Simulation summary

Task: estimate the DFT-PBE result for Rh3La4 (I-43d, cubic) (+0.5% isotropic strain within the (110) plane).
Answer: density of states within about 0.4 eV of the Fermi energy 0.584 states/eV per atom, ΔE vs. the undeformed cell 0.258 meV atom⁻¹ and average in-plane stress (σxx + σyy)/2 (tensile > 0) 0.377 GPa

Task: estimate the PBE+D3(BJ) result for VMo2WTe8 (Pm, monoclinic) (-0.5% isotropic strain within the (001) plane).
Answer: density of states within about 0.4 eV of the Fermi energy 0.361 states/eV per atom, ΔE vs. the undeformed cell 0.604 meV atom⁻¹ and average in-plane stress (σxx + σyy)/2 (tensile > 0) -0.826 GPa

Task: estimate the RPBE result for SnNi2Nb8Si (P422, tetragonal).
Answer: density of states within about 0.4 eV of the Fermi energy 0.859 states/eV per atom

Q: What does DFT-r2SCAN give for Mo3WN4 (P63mc, hexagonal)?
A: The density of states within about 0.4 eV of the Fermi energy is 0.368 states/eV per atom.

Task: estimate the DFT-r2SCAN result for MoTiN2 (Cc, monoclinic) (+1.5% biaxial strain in (100), no Poisson relaxation).
Answer: density of states within about 0.4 eV of the Fermi energy 0.385 states/eV per atom, ΔE vs. the undeformed cell 10.39 meV atom⁻¹ and average in-plane stress (σxx + σyy)/2 (tensile > 0) 11.24 GPa

Experiment gives GaFe3 (Fm-3m) an ordered moment of 2.5 μB (for Fe).
Task: estimate the DFT-PBE result for L12 GaFe3 (collinear AFM, moments changing sign from one (111) plane to the next).
Answer: density of states within about 0.4 eV of the Fermi energy 1.123 states/eV per atom, largest atomic spin magnetic moment 1.822 μ_B and ΔE relative to the FM-initialized calculation 203.9 meV per Fe atom

Task: estimate the DFT-PBE result for TaAsBr (P-3m1) (on the lattice of TaPBr).
Answer: density of states within about 0.4 eV of the Fermi energy 0.450 states/eV per atom

Task: estimate the WC result for Ni4SiGe3 (Pmn21, orthorhombic) ([001] axis strained uniaxially by +3%).
Answer: density of states within about 0.4 eV of the Fermi energy 0.336 states/eV per atom

Q: What does r²SCAN+rVV10 give for PtCo7Ge7Si (Cm) (-3% biaxial strain in the (010) plane, other dimensions held) (remark: doubtful)?
A: The density of states within about 0.4 eV of the Fermi energy is 0.487 states/eV per atom.

Task: estimate the DFT-r2SCAN result for W3V2TiN6 (Imm2, orthorhombic) ([001] axis strained uniaxially by +3%).
Answer: density of states within about 0.4 eV of the Fermi energy 0.359 states/eV per atom, ΔE vs. the undeformed cell 15.33 meV atom⁻¹ and σ (uniaxial, tension positive) 16.99 GPa

Q: What does DFT-PBEsol give for VO2 (P21/c, monoclinic)?
A: The density of states within about 0.4 eV of the Fermi energy is 0.420 states/eV per atom, the near-EF spin polarization is 94.67 % and the largest atomic spin magnetic moment is 1.048 μ_B.

Task: estimate the DFT-PBE result for NiFeO2 (C2/m, monoclinic) (+2% biaxial strain in (100), no Poisson relaxation) (remark: doubtful).
Answer: density of states within about 0.4 eV of the Fermi energy 0.737 states/eV per atom

Task: estimate the PBE+rVV10L result for PtSn3Te8 (P-3m1, trigonal).
Answer: density of states within about 0.4 eV of the Fermi energy 0.575 states/eV per atom

Measurements on Co2SiO4 (orthorhombic, Pnma) at ambient pressure find an ordered moment of 3.3 μB (for Co, 4.2 K).
Q: What does DFT-PBE give for Co2SiO4 (Fd-3m, cubic) (at 8 gigapascals)?
A: The density of states within about 0.4 eV of the Fermi energy is 0.574 states/eV per atom, the near-EF spin polarization is -96.72 % and the largest atomic spin magnetic moment is 2.586 μ_B.

Q: What does DFT (LDA) give for Ir3TiO8 (P2/m, monoclinic) ([001] axis strained uniaxially by +2%)?
A: The density of states within about 0.4 eV of the Fermi energy is 0.397 states/eV per atom, the ΔE vs. the undeformed cell is 1.220 meV atom⁻¹ and the σ (uniaxial, tension positive) is 1.950 GPa.

Q: What does DFT-PBEsol give for Ti3ZrSi8 (Amm2, orthorhombic)?
A: The density of states within about 0.4 eV of the Fermi energy is 0.285 states/eV per atom.